Computed values

Compound & Symmetry & Case & lab value & Method & Remark & Result \\
\hline
TaPd3TeSe7 & Pm, no. 6 & - & - & rVV10 & - & density 7.146 g/cm³; mean distance to the nearest neighbour 2.568 Å; lattice constant a 5.627 Å; lattice constant b 3.735 Å; lattice constant c 13.07 Å; β of the conventional cell 93.02 ° \\
Fe2AsTe & P63/mmc, no. 194 & - & - & PBEsol & - & bulk modulus 105 GPa \\
Ru3Ca2O8 & C2/m, no. 12 & - & - & HSE06 & doubtful: the cell isn't fully relaxed & calculated band gap 0.63 eV \\
InCa3NSb2 & Immm, no. 71 & - & - & HSE06 & doubtful: it includes the strain energy of another functional's geometry & energy of formation -0.85 eV per atom \\
Ga2Co4Fe3 & P-3m1, no. 164 & - & - & HSE06 & - & energy of formation -0.34 eV per atom \\
GaTl3Ni4Mn4Nb4 & P-43m, no. 215 & - & - & TM & not the ground state & net moment 0.50 μB per atom \\
Ta3W2Nb4 & P-3m1, no. 164 & with the lattice vectors of Nb4W2Mo3 & - & vdW-DF-C09 & - & calculated band gap 0.00 eV \\
Cd2BeSSe2 & Imm2, no. 44 & - & - & PET-OMAD-S (machine-learned potential) & - & energy of formation -0.62 eV per atom \\
Nb2ZrGeO8 & I-42m & - & - & PBEsol & - & volume 10.4 Å³ per atom \\
Cd3BeS2Se2 & R3m, no. 160 & - & - & r2SCAN+rVV10 & doubtful: it includes the strain energy of another functional's geometry & energy of formation -0.71 eV per atom \\
Ti6CSe2 & C2/m, no. 12 & -3.6% (001) biaxial strain & - & PBEsol & - & density of states within about 0.2 eV of the Fermi level 0.631 states/eV per atom; energy relative to the unstrained cell 31.13 meV/atom; mean in-plane stress, positive in tension -10.10 GPa \\
TaPb2ScO6 & I4/m, no. 87 & - & - & HSE06 & doubtful: it includes the strain energy of another functional's geometry & energy of formation -2.45 eV per atom \\
SnTe3 & P4/mmm, no. 123 & - & - & LDA & - & volume 30.3 Å³ per atom \\
ZrPtSe3Te & Pm, no. 6 & with the lattice vectors of HfZrSe3Te & - & r2SCAN+rVV10 & - & density of states within about 0.2 eV of the Fermi level 0.137 states/eV per atom \\
beta-TaNO & - & 10 GPa & TaNO (P21/c) at ambient pressure: volume = 10.66 Å³/atom (diffraction) & r²SCAN & - & volume 10.3 Å³ per atom \\
Al5Mn2Mo & I4/mmm, no. 139 & -3% axial strain in the [100] direction & - & HSEsol & - & density of states within about 0.2 eV of the Fermi level 0.312 states/eV per atom; spin polarisation near the Fermi level -7.82 %; largest spin moment on one atom 3.544 μB \\